{"formula": "Gd₆WO₁₂", "sg": "R-3", "xc": "DFT (r2SCAN)", "cell volume per atom [Å³ per atom]": 14.1}
{"formula": "CsNiO₂", "sg": "C2/c", "xc": "r2SCAN+U", "cell volume per atom [Å³ per atom]": 20.4}
{"formula": "tricobalt phosphide", "sg": "Cmcm", "xc": "DFT (r2SCAN)", "cell volume per atom [Å³ per atom]": 11.2}
{"formula": "lead sulphide", "sg": "R3", "xc": "DFT (PBE)", "cell volume per atom [Å³ per atom]": 47.4, "measured": "PbS (Fm-3m): volume = 25.91 Å³/atom (150 K, diffraction)"}
{"formula": "Tl₂Ge(BO₃)₂", "sg": "R-3m", "xc": "DFT (r2SCAN)", "cell volume per atom [Å³ per atom]": 13.8}
{"formula": "double perovskite strontium copper tellurate", "xc": "DFT (r2SCAN)", "cell volume per atom [Å³ per atom]": 12.6, "measured": "volume = 12.49 Å³/atom (diffraction)"}
{"formula": "cobalt monosulfide", "sg": "Fm-3m", "xc": "DFT (r2SCAN)", "cell volume per atom [Å³ per atom]": 16.2, "measured": "CoS (P63/mmc): volume = 12.66 Å³/atom (diffraction)"}
{"formula": "DyCuGe₂", "sg": "Cmcm", "xc": "DFT (r2SCAN)", "cell volume per atom [Å³ per atom]": 18.2}
{"formula": "Rb₂Ac₃AsS₄", "sg": "R-3m", "xc": "r2SCAN+rVV10", "cell volume per atom [Å³ per atom]": 32.6}
{"formula": "LiFeGe₂O₆", "sg": "C2/c", "xc": "r2SCAN+U", "cell volume per atom [Å³ per atom]": 10.9, "measured": "LiFeGe2O6 (P21/c): volume = 11.13 Å³/atom (diffraction)"}
{"formula": "RaCa₂Bi₂", "sg": "Cmc2₁", "xc": "r2SCAN+rVV10", "cell volume per atom [Å³ per atom]": 38.5}
{"formula": "YSeS", "sg": "P2₁/c", "xc": "DFT (r2SCAN)", "cell volume per atom [Å³ per atom]": 21.8}
{"formula": "LiMo₂BO₈", "sg": "P2", "xc": "DFT (r2SCAN)", "cell volume per atom [Å³ per atom]": 11.9}
{"formula": "Na₂Co₃S₄", "sg": "Cm", "xc": "DFT (r2SCAN)", "cell volume per atom [Å³ per atom]": 19.2}
{"formula": "YCI", "sg": "C2/m", "xc": "DFT (PBE)", "cell volume per atom [Å³ per atom]": 27.2, "measured": "volume = 24.03 Å³/atom (diffraction)"}
{"formula": "Ni₄BeB", "sg": "P4/mcc", "xc": "DFT (r2SCAN)", "cell volume per atom [Å³ per atom]": 8.9}
{"formula": "melilite-type strontium magnesium disilicate", "xc": "hybrid DFT (HSE06)", "cell volume per atom [Å³ per atom]": 13.9, "measured": "volume = 13.81 Å³/atom (293 K, diffraction)"}
{"formula": "rhombohedral EuMo₆S₈", "xc": "DFT (PBE)", "cell volume per atom [Å³ per atom]": 18.8, "measured": "volume = 18.62 Å³/atom (112 K, diffraction)"}
{"formula": "LiYAu₂As₂", "sg": "P-3m1", "case": "without spin polarization", "xc": "DFT (r2SCAN)", "cell volume per atom [Å³ per atom]": 19.8}
{"formula": "Ra₂AlSeBr₅", "sg": "Cc", "xc": "r2SCAN+rVV10", "cell volume per atom [Å³ per atom]": 35.1}
{"formula": "LiEuSb", "sg": "P-6m2", "xc": "DFT (r2SCAN)", "cell volume per atom [Å³ per atom]": 27.1}
{"formula": "Cs2TlF5", "sg": "Cmcm", "xc": "DFT (r2SCAN)", "cell volume per atom [Å³ per atom]": 24.1}
{"formula": "B2 TiZn", "xc": "DFT (r2SCAN)", "cell volume per atom [Å³ per atom]": 15.2}
{"formula": "Rb₂Mn₂(TeO₃)₃", "sg": "R3m", "xc": "r2SCAN+U", "cell volume per atom [Å³ per atom]": 17.5}